{"compound": "BaMn2Bi2", "space_group": "No. 139", "method": "r2SCAN+rVV10", "largest spin moment on one atom [μB]": 4.355, "experiment": "ordered moment = 3.83 μB (ThCr2Si2-type, single crystal, for Mn, 4 K, single-crystal neutron diffraction)"}
{"compound": "Ag2CrInO4", "space_group": "No. 12", "method": "HISS", "remark": "not the ground state", "largest spin moment on one atom [μB]": 2.681}
{"compound": "AgCuF6", "space_group": "R-3", "system": "+2.4% biaxial strain in the (11-20) plane, other dimensions held", "method": "TASK", "largest spin moment on one atom [μB]": 0.904}
{"compound": "cuprous chromite", "space_group": "No. 63", "method": "vdW-DF-cx+U", "largest spin moment on one atom [μB]": 2.957, "experiment": "CuCrO2 (R-3m): ordered moment = 2.8 μB (single crystal, for Cr, 5 K, neutron diffraction)"}
{"compound": "AgMnInS3", "space_group": "No. 1", "system": "+2% biaxial strain in the (001) plane", "method": "HSE06", "largest spin moment on one atom [μB]": 4.458, "energy relative to the unstrained cell [meV/atom]": 5.028, "mean in-plane stress, positive in tension [GPa]": 1.673}
{"compound": "VMoF6", "space_group": "No. 148", "method": "r2SCAN", "largest spin moment on one atom [μB]": 1.925}
{"compound": "VInSbF6", "space_group": "No. 143", "system": "+2% biaxial strain in the (0001) plane, other dimensions held", "method": "LDA+U", "largest spin moment on one atom [μB]": 2.618}
{"compound": "MoTeS4", "space_group": "P2/m", "method": "HISS", "largest spin moment on one atom [μB]": 2.013}
{"compound": "MnPd2O6", "space_group": "No. 162", "method": "HSE06", "largest spin moment on one atom [μB]": 3.008}
{"compound": "FeTaTeSe2", "space_group": "No. 6", "method": "HSE12", "remark": "not the ground state", "largest spin moment on one atom [μB]": 3.328}
{"compound": "ZrVBr6", "space_group": "No. 162", "system": "at 4.5 GPa", "method": "vdW-DF2", "largest spin moment on one atom [μB]": 2.358}
{"compound": "MgCo5", "space_group": "No. 189", "system": "on the lattice of MgRh5", "method": "LDA", "remark": "doubtful: a control may not isolate what it is meant to, or may not be quite as described", "largest spin moment on one atom [μB]": 1.690}
{"compound": "NaPVO4", "space_group": "I-4", "method": "HSE06", "largest spin moment on one atom [μB]": 2.637}
{"compound": "PrOF", "space_group": "P4/nmm", "method": "r2SCAN", "largest spin moment on one atom [μB]": 1.910}
{"compound": "Cs2MoOF5", "space_group": "No. 107", "system": "-2.4% biaxial strain in the (001) plane", "method": "PBEsol0", "largest spin moment on one atom [μB]": 0.524, "energy relative to the unstrained cell [meV/atom]": 1.826, "mean in-plane stress, positive in tension [GPa]": -0.601}
{"compound": "ordered CoGeS0.5Te1.5", "space_group": "No. 160", "system": "on the lattice of Sn2Ge2STe3", "method": "HSE06", "largest spin moment on one atom [μB]": 1.927}
{"compound": "CrTiSiC3", "space_group": "No. 156", "system": "on the lattice of WTiSiC3", "method": "HISS", "largest spin moment on one atom [μB]": 2.353}
{"compound": "Hf2TaMoS4Se4", "space_group": "C2/m", "method": "HISS", "remark": "not the ground state", "largest spin moment on one atom [μB]": 2.223}
{"compound": "SrCrF6", "space_group": "No. 149", "method": "r2SCAN", "largest spin moment on one atom [μB]": 1.723}
{"compound": "Sr2ScRuO6", "space_group": "No. 225", "system": "on the lattice of Ba2ScRuO6", "method": "HSEsol", "largest spin moment on one atom [μB]": 1.829, "experiment": "unstrained Sr2ScRuO6 (P21/c): ordered moment = 1.97 μB (for Ru, 3 K, neutron powder diffraction)"}
{"compound": "Rb2CrF5", "space_group": "P4/mmm", "method": "r2SCAN+rVV10", "largest spin moment on one atom [μB]": 2.521}
{"compound": "Zn5NiO6", "space_group": "No. 12", "system": "+1.5% shear strain between [100] and [010]", "method": "WC", "largest spin moment on one atom [μB]": 1.536}
{"compound": "Ti6WO12", "space_group": "No. 148", "method": "PBEsol+SOC", "largest spin moment on one atom [μB]": 0.438, "largest orbital moment on one atom, in size [μB]": 0.087}
{"compound": "MoF2Cl2", "space_group": "No. 13", "system": "at 4.5 GPa", "method": "rVV10", "remark": "doubtful: two programs disagree under rVV10", "largest spin moment on one atom [μB]": 1.175}
{"compound": "ZnMoF6", "space_group": "No. 148", "method": "BEEF-vdW", "largest spin moment on one atom [μB]": 1.718}
{"compound": "Sr2MnO4", "space_group": "I4/mmm", "method": "r2SCAN-L", "remark": "not the ground state", "largest spin moment on one atom [μB]": 2.595, "experiment": "ordered moment = 2.42 μB (K2NiF4 type, for Mn, along c, neutron diffraction)"}
{"compound": "Mg2Sc2MoWO8", "space_group": "C2/m", "system": "+1.5% uniaxial strain along [010]", "method": "PBEsol", "remark": "not the ground state; doubtful: two programs disagree under PBEsol", "largest spin moment on one atom [μB]": 0.924, "energy relative to the unstrained cell [meV/atom]": 1.644}
{"compound": "Ba2Li2CoO2Se2", "space_group": "I4/mmm", "method": "HSE06", "largest spin moment on one atom [μB]": 2.451}
{"compound": "CuBi2F8", "space_group": "No. 12", "method": "r2SCAN", "largest spin moment on one atom [μB]": 0.794}
{"compound": "TbSCl", "space_group": "P4/nmm", "method": "WC", "largest spin moment on one atom [μB]": 5.865}
{"compound": "NiC2N2S2", "space_group": "C2/m", "method": "rVV10", "largest spin moment on one atom [μB]": 1.342, "experiment": "ordered moment = 1.75 μB (for Ni, at 1.5 K, by neutron diffraction, on a powder)"}
{"compound": "CaTiF5", "space_group": "C2/c", "method": "r2SCAN+rVV10", "largest spin moment on one atom [μB]": 0.753}